First-principles data

Calculations on NaN3 (P63/mmc) (temperature: 300) with self-consistent phonons (a learned potential corrected by PBEsol, on DFT's structure as the potential relaxed it when warm) yield a minimum static SCPH frequency in the superlattice at 300 K with a PBEsol-corrected potential of -14 cm-1, a static-limit frequency of the softest cell-doubling zone-boundary mode at 300 K from SCPH with a PBEsol-corrected interatomic potential of -14 cm-1, a lowest static ω_opt(Γ) (SCPH, 300 K, PBEsol-corrected potential) of 21 cm-1, an anharmonicity measure σ^A at 300 K (SCPH, structure relaxed with a PBEsol-corrected MLIP) of 0.29, an atomic volume at 300 K from SCPH with a PBEsol-corrected machine-learning potential of 15.14 Å³ per atom and a lattice vibrational contribution to the free energy at 300 K within SCPH on a PBEsol-corrected potential of 57.8 meV per atom. In the lab, ThAu2In (Fm-3m) shows a volume of 22.09 Å³/atom (diffraction). Calculations on cubic ThAu2In (Fm-3m, #225) (temperature: 300) with self-consistent phonons (a learned potential corrected by PBEsol, on DFT's structure as the potential relaxed it when warm) yield a minimum static SCPH frequency in the superlattice at 300 K with a PBEsol-corrected potential of 19 cm-1, a static-limit frequency of the softest cell-doubling zone-boundary mode at 300 K from SCPH with a PBEsol-corrected interatomic potential of 19 cm-1, a lowest static ω_opt(Γ) (SCPH, 300 K, PBEsol-corrected potential) of 73 cm-1, a degree of anharmonicity at 300 K from SCPH with a PBEsol-corrected machine-learning potential of 0.30, an atomic volume at 300 K from SCPH with a PBEsol-corrected machine-learning potential of 22.34 Å³ per atom and a lattice vibrational contribution to the free energy at 300 K within SCPH on a PBEsol-corrected potential of -82.6 meV per atom. With self-consistent phonons (a learned potential corrected by PBEsol, on DFT's structure as the potential relaxed it when warm), we obtain for tetragonal KMgBi (P4/nmm, #129) (temperature: 300) a minimum static SCPH frequency in the superlattice at 300 K with a PBEsol-corrected potential of 19 cm-1, a static-limit frequency of the softest cell-doubling zone-boundary mode at 300 K from SCPH with a PBEsol-corrected interatomic potential of 19 cm-1, a lowest static ω_opt(Γ) (SCPH, 300 K, PBEsol-corrected potential) of 53 cm-1, a degree of anharmonicity at 300 K from SCPH with a PBEsol-corrected machine-learning potential of 0.26, an atomic volume at 300 K from SCPH with a PBEsol-corrected machine-learning potential of 33.79 Å³ per atom and a lattice vibrational contribution to the free energy at 300 K within SCPH on a PBEsol-corrected potential of -53.2 meV per atom. In experiments on PbBr2 (Pnma), the volume is 30.34 Å³/atom (diffraction). Calculations on orthorhombic PbBr2 (Pnnm, #58) (temperature: 300) with self-consistent phonons (a learned potential corrected by PBEsol, on DFT's structure as the potential relaxed it when warm) yield a minimum static SCPH frequency in the superlattice at 300 K with a PBEsol-corrected potential of 13 cm-1, a static-limit frequency of the softest cell-doubling zone-boundary mode at 300 K from SCPH with a PBEsol-corrected interatomic potential of 15 cm-1, a lowest static ω_opt(Γ) (SCPH, 300 K, PBEsol-corrected potential) of 22 cm-1, an anharmonicity measure σ^A at 300 K (SCPH, structure relaxed with a PBEsol-corrected MLIP) of 0.42, an atomic volume at 300 K from SCPH with a PBEsol-corrected machine-learning potential of 37.04 Å³ per atom and a lattice vibrational contribution to the free energy at 300 K within SCPH on a PBEsol-corrected potential of -96.2 meV per atom. Calculations on tetragonal KF5 (I4/mmm, #139) (temperature: 300) with self-consistent phonons (a learned potential corrected by PBEsol, on DFT's structure as the potential relaxed it when warm) yield a minimum static SCPH frequency in the superlattice at 300 K with a PBEsol-corrected potential of -70 cm-1, a static-limit frequency of the softest cell-doubling zone-boundary mode at 300 K from SCPH with a PBEsol-corrected interatomic potential of -70 cm-1, a lowest static ω_opt(Γ) (SCPH, 300 K, PBEsol-corrected potential) of -43 cm-1, a static frequency ω of the lowest-lying q = 0 optical phonon (if a polar mode) at T = 300 K by SCPH on a PBEsol-corrected potential of -43 cm-1 and an anharmonicity measure σ^A at 300 K (SCPH, structure relaxed with a PBEsol-corrected MLIP) of 0.50.